AgCu9 (Cmmm)
functional: r2SCAN
density of states N(E) averaged over approximately E_F ± 0.4 eV: 0.270 states/eV per atom

Hf2Nb2Ta3TiC8 (P1)
functional: PBEsol
computed energy gap: 0.00 eV

Rh2O3(II)-type alumina
functional: SevenNet-0 (machine-learned potential)
atomic volume: 8.6 Å3/atom
experiment: Al2O3 (R-3c): volume 8.47 Å³/atom (300 K, diffraction)

MgAl2GeN4 (Pm)
functional: r²SCANh
computed largest energy gap near the Fermi level: 3.619 eV
computed occupied-unoccupied gap: 3.619 eV

Sr2Cu (Pnma)
functional: r2SCAN
atomic volume: 38.7 Å3/atom

LaH2Br (C2/m)
functional: rev-vdW-DF2
atomic volume: 18.5 Å3/atom

Sc3Ir2Co (P-3m1)
functional: HISS
computed energy gap: 0.00 eV

alpha-diplatinum silicide, Zn at the Pt position, 3.12% Zn substitution
functional: HSE06
density of states N(E) averaged over approximately E_F ± 0.4 eV: 0.237 states/eV per atom

CaIr2B2, (010) slab, ~9 Å thick, outermost Ca replaced by Gd
functional: r2SCAN
WF: 4.60 eV

RuRh4Pt4 (I4/mmm), (100) surface plane, 8.2 Å thick
functional: HSE06
WF: 4.53 eV

AgCu5P (P4/mmm), Te substituting for P, 1 in 4
functional: r2SCAN
unit-cell parameter a: 3.928 Å
c: 6.254 Å
doped-site bond distance d_avg, averaged over the 8 nearest neighbours: 2.559 Å
volumetric strain based on volume per atom: 4.529 %

LuCuZnAs2 (P3m1)
functional: r2SCAN
atomic volume: 18.9 Å3/atom

Te2Se (P63mc), sheet, 2 layers
functional: LDA (VWN)
computed energy gap: 0.37 eV

Ta3W2Mo3 (Immm), (010) surface, 4.5 Å film
functional: r²SCAN+SOC
density of states N(E) averaged over approximately E_F ± 0.2 eV: 1.094 states/eV per atom

Pb3S2Se (Immm)
functional: HSE06
E_form: -0.58 eV per atom

Ta3Mo2Fe (P4/mmm), (101) surface, 9.0 Å film
functional: PBEsol
surface energy γ: 3.24 J m⁻²

W2AgCuAl8 (P312)
functional: LDA
density of states N(E) averaged over approximately E_F ± 0.4 eV: 0.503 states/eV per atom

CaLa2ZrO6 (P21/c), (010) surface plane, 6.0 Å thick
functional: HSE06
mean nearest-neighbour (NN) spacing: 2.121 Å
film thickness measured between the outermost atomic centers: 5.134 Å
minimum interatomic distance: 1.954 Å

Ru4Al7Sb (P1), middle dopant pair
functional: r2SCAN
remark: doubtful: the cells may differ in a second way, such as a distortion that only some of them made, so their differences needn't come from the stated change
pair binding energy (negative = bound): -0.570 eV

TaWS4 (R3m), As at the S position (site 4 of 4), 1 out of 16
functional: rVV10
substitution energy: 2.39 eV

chalcopyrite cadmium silicon arsenide
functional: DD-RSH-CAM
computed largest energy gap near the Fermi level: 1.420 eV
computed occupied-unoccupied gap: 1.420 eV
experiment: band gap 1.52 eV

HfNiSi2 (P4/nmm), Zn substituting for Ni, 1 in 8
functional: PBEsol
substitution energy: 0.98 eV

Fe2Co3 (R-3m), (10-11) surface plane, 6.4 Å thick
functional: PBEsol
remark: not the ground state
surface energy γ: 2.87 J m⁻²

LaCoGeN (P4/nmm), (100) surface, 5.7 Å film
functional: r²SCAN+rVV10
density of states N(E) averaged over approximately E_F ± 0.2 eV: 0.471 states/eV per atom
spin polarization near E_F: -20.12 %
maximum site-projected spin moment: 1.612 μB

ZrWMoS6, 2D sheet
functional: HISS
remark: doubtful
computed largest energy gap near the Fermi level: 0.943 eV

vacancy-ordered double perovskite rubidium hexachlorostannate (Fm-3m)
functional: PBEsol
atomic volume: 28.6 Å3/atom
experiment: volume 28.94 Å³/atom (diffraction)

AgInTiS3 (Cmcm), (010) surface, 7.6 Å film
functional: PBEsol
surface energy γ: 0.48 J m⁻²

Zr3O (R-3c)
functional: mBEEF
density of states N(E) averaged over approximately E_F ± 0.4 eV: 0.537 states/eV per atom

Ba5O4 (I4/m), (101) surface plane, 9.3 Å thick
functional: r2SCAN
surface energy γ: 0.33 J m⁻²

Pt3AgCu8 (C2/m)
functional: r²SCAN+rVV10
E_form: -0.10 eV per atom

Sb2SeTe2 (P-1), 2D sheet, 1L nanosheet
functional: MACE-MPA-0+D3(BJ) (machine-learned potential)
E_form: -0.10 eV per atom

CsRbCuAuCl6 (I-4m2)
functional: HSE06
median energy of optical excitations: 3.615 eV
excess enthalpy over a mechanical mixture of I4/mmm Cs2CuAuCl6 and I4/mmm Rb2CuAuCl6: 1.141 meV/atom